Calculated properties

| formula | symmetry | functional | estimated Stokes shift of Ce³⁺ [eV] | estimated width of each of Ce³⁺'s two emission bands at 300 K [meV] |
|---|---|---|---|---|
| Ba$_5$(BO$_3$)$_3$Br | C222$_1$ | an estimate of Ce³⁺'s light (r²SCAN+U ΔSCF and a learned potential's force constants) | 0.49 | 278 |
| CaCdW2O8 | C2/m | an estimate of Ce³⁺'s light (r²SCAN+U ΔSCF and a learned potential's force constants) | 0.56 | 308 |